First-principles data

intermetallic CoSn4 (Ccce, No. 68), lattice fixed to that of AuSn4 by LDA => density of states within about 0.2 eV of the Fermi energy 0.596 states/eV per atom
BCaPPt2 (I4mm, No. 107), lattice fixed to that of CaCo2BP by optB86b-vdW => density of states within about 0.2 eV of the Fermi energy 0.309 states/eV per atom
alpha′-Ag3In (Pm-3m), +1% uniaxial strain along [111], other dimensions held by HSE06 => density of states within about 0.2 eV of the Fermi energy 0.246 states/eV per atom, average electron speed at the Fermi level 14.16 10⁵ m/s
ZrTiGe (P4/nmm) by GGA-PBEsol => density of states within about 0.2 eV of the Fermi energy 0.851 states/eV per atom, Voigt–Reuss–Hill shear modulus 70.17 GPa, Young's modulus E in the Hill approximation 180.1 GPa, direction-averaged Drude plasma frequency 3.709 eV, intraband plasma frequency ωp (E ∥ ab) 4.229 eV, intraband plasma frequency ωp (E ∥ c) 2.349 eV
calcium ferrate(IV) (Pm-3m, No. 221), lattice fixed to that of BaFeO3 by rVV10+U => density of states within about 0.2 eV of the Fermi energy 0.356 states/eV per atom, spin polarisation near the Fermi level -7.26 %, max. atomic spin moment ms 3.739 μ_B; vs measured: CaFeO3 (Pnma): ordered moment = 3.5 μB (for Fe, the larger of two Fe moments, in a spiral model, at 15 K, by neutron diffraction, on a powder)
VMoN (vanadium molybdenum nitride) (P4/nmm, No. 129) by r²SCAN+SOC => density of states within about 0.2 eV of the Fermi energy 0.565 states/eV per atom
P-AlCTi3, +2.25% strain along [110], no Poisson relaxation by GGA-PBEsol => density of states within about 0.2 eV of the Fermi energy 0.616 states/eV per atom, elastic strain energy 6.385 meV atom⁻¹, longitudinal stress in uniaxial tension (+) or compression (−) 6.220 GPa
AsGePZn (R3m, No. 160) by optB86b-vdW => density of states within about 0.2 eV of the Fermi energy 0.080 states/eV per atom
NPTi2 (R3m, No. 160), lattice fixed to that of Ti2NAs by HSE06 => density of states within about 0.2 eV of the Fermi energy 0.109 states/eV per atom
intermetallic MgZr2Sn (I4/mmm, No. 139) by r²SCAN-L => density of states within about 0.2 eV of the Fermi energy 0.600 states/eV per atom, average electron speed at the Fermi level 4.185 10⁵ m/s
AsB4N2P (P3m1, No. 156), under 6 GPa by rSCAN => density of states within about 0.2 eV of the Fermi energy 0.059 states/eV per atom
Sr2Au2ZnSi5 (strontium gold zinc silicide) (Amm2, No. 38), under uniaxial strain of -0.5% in the [100] direction by LDA => density of states within about 0.2 eV of the Fermi energy 0.357 states/eV per atom, elastic strain energy 0.121 meV atom⁻¹, longitudinal stress in uniaxial tension (+) or compression (−) -0.357 GPa
Si2CGe (Fmm2) by WC => density of states within about 0.2 eV of the Fermi energy 0.064 states/eV per atom
Ti2PtPdGa2 (P-6m2), at 16 GPa by r²SCAN-L => density of states within about 0.2 eV of the Fermi energy 0.567 states/eV per atom
intermetallic AuIn (P63/mmc, No. 194) by GGA-PBEsol => density of states within about 0.2 eV of the Fermi energy 0.428 states/eV per atom, average electron speed at the Fermi level 9.949 10⁵ m/s
intermetallic Ni2CuZn (C2/m, No. 12), lattice fixed to that of Ir2CuZn by HSE06 => density of states within about 0.2 eV of the Fermi energy 0.291 states/eV per atom, spin polarisation near the Fermi level -9.85 %, max. atomic spin moment ms 0.913 μ_B
Hf2Se4TaTe2 (P3m1, No. 156), +1% strain along [1-100], no Poisson relaxation by HSEsol+SOC => density of states within about 0.2 eV of the Fermi energy 0.307 states/eV per atom
PtTe (platinum telluride) (R-3m, No. 166), +1.6% biaxial strain in (0001), no Poisson relaxation by optB88-vdW => density of states within about 0.2 eV of the Fermi energy 0.534 states/eV per atom, average electron speed at the Fermi level 6.753 10⁵ m/s, elastic strain energy 7.367 meV atom⁻¹, mean in-plane normal stress in the tension-positive convention 2.791 GPa
LaCoNiAs2 (lanthanum cobalt nickel arsenide) (I-4m2, No. 119), under uniaxial strain of -1% in the [001] direction by PBEsol+SOC => density of states within about 0.2 eV of the Fermi energy 0.865 states/eV per atom, max. atomic spin moment ms 0.440 μ_B, max. abs. orbital moment on a single atom 0.058 μ_B
HfTi2C (Cmmm), on the lattice of HfTi2O by BEEF-vdW => density of states within about 0.2 eV of the Fermi energy 0.847 states/eV per atom, average electron speed at the Fermi level 2.851 10⁵ m/s
intermetallic AuCu (I41/amd, No. 141) by PBEsol+SOC => density of states within about 0.2 eV of the Fermi energy 0.296 states/eV per atom
intermetallic Mg4GaSn (P4/mmm, No. 123) by r²SCAN+SOC => density of states within about 0.2 eV of the Fermi energy 0.342 states/eV per atom
LaZn3Si (lanthanum zinc silicide) (I4mm, No. 107), lattice fixed to that of LaZn3Al by HSE06 => density of states within about 0.2 eV of the Fermi energy 0.256 states/eV per atom
GaB4As4Sb (Imm2), on the lattice of GaB4P4Sb by LDA => density of states within about 0.2 eV of the Fermi energy 0.030 states/eV per atom